First-principles data

* trirutile-type Bi2MgO6, (001) biaxial strain, ε = +1%: r2SCAN+SOC (remark: doubtful: the gap is so narrow that the bands may be crossed or inverted) calculated band gap 0.12 eV [expt.: Bi2MgO6 (P42/mnm): optical gap = 1.8 eV (at an unstated temperature, on a degenerate n-type polycrystal)]